DFT results

Calculations on K2TiO3 in Pna21 with r²SCAN+rVV10 yield a formation energy of -2.66 eV per atom. In experiments on K2TiO3 (Cmcm), the formation enthalpy is -1610 kJ/mol.
Calculations on LuIrGe2 in Cmcm with DFT-r2SCAN yield a formation energy of -0.68 eV per atom.
With DFT-r2SCAN, we obtain for Li4CaBi2 in R-3m a formation energy of -0.77 eV per atom.
With DFT-r2SCAN, we obtain for BaCu2 in P-3m1, No. 164 a formation energy of 0.09 eV per atom.
With DFT-r2SCAN, we obtain for CsPbHgF3 in P4mm, No. 99 a formation energy of -2.22 eV per atom.
With DFT-r2SCAN, we obtain for Sb2S3 in Fdd2 a formation energy of -0.28 eV per atom. When Sb2S3 (Pnma) is measured, the formation enthalpy is -151.7 kJ/mol (298 K, EMF of concentration cells).
Calculations on Li3Tl7 in P6_3mc, No. 186 with DFT-r2SCAN yield a formation energy of -0.11 eV per atom.
With DFT-r2SCAN, we obtain for CaAlSiN3 in Cc, No. 9 a formation energy of -1.53 eV per atom.
With DFT-r2SCAN, we obtain for Y3PS3 in Pm-3m, No. 221 a formation energy of -2.15 eV per atom.
With r²SCAN+rVV10, we obtain for La3Ge2IBr2 in C2/m a formation energy of -1.55 eV per atom.
With DFT-PBEsol, we obtain for Pt2In3Al in I-42d, No. 122 a formation energy of -0.54 eV per atom.
With DFT-r2SCAN, we obtain for Mg4CdIn in Amm2, No. 38 a formation energy of -0.09 eV per atom.
With DFT-PBE, we obtain for MgPt3H in Pm-3m a formation energy of -0.40 eV per atom.
Calculations on Ti2CN in C2/m, No. 12 with DFT-r2SCAN yield a formation energy of -1.48 eV per atom.
Calculations on Ti3CuC2 in P-3m1, No. 164 with DFT-r2SCAN yield a formation energy of -0.68 eV per atom.
With r²SCAN+rVV10, we obtain for LiInO2 in I4_1/amd, No. 141 a formation energy of -2.00 eV per atom.
Calculations on Li2BaHgSb2 in P3m1, No. 156 with DFT-r2SCAN yield a formation energy of -0.79 eV per atom.
Calculations on pyrite-type PtBi2 with r²SCAN+rVV10 yield a formation energy of -0.27 eV per atom.
Calculations on SrTi(BO3)2 in R-3, No. 148 with DFT-HSE06 yield a formation energy of -2.93 eV per atom.
Calculations on LiMnP2 in P6_3/mmc, No. 194 with DFT-r2SCAN yield a formation energy of -0.38 eV per atom.
With DFT-r2SCAN, we obtain for LiF in R3m a formation energy of -3.14 eV per atom. Experiment gives LiF (rock-salt, Fm-3m) a formation enthalpy of -146.3 kcal/mol.
With r²SCAN+rVV10, we obtain for Ba13Sn8Si6As22 in I-42m, No. 121 a formation energy of -0.86 eV per atom.
With DFT-r2SCAN, we obtain for HgZnPO4 in P-1 a formation energy of -1.80 eV per atom.
With DFT-r2SCAN, we obtain for Li2SrMgSb2 in P-3m1, No. 164 a formation energy of -0.89 eV per atom.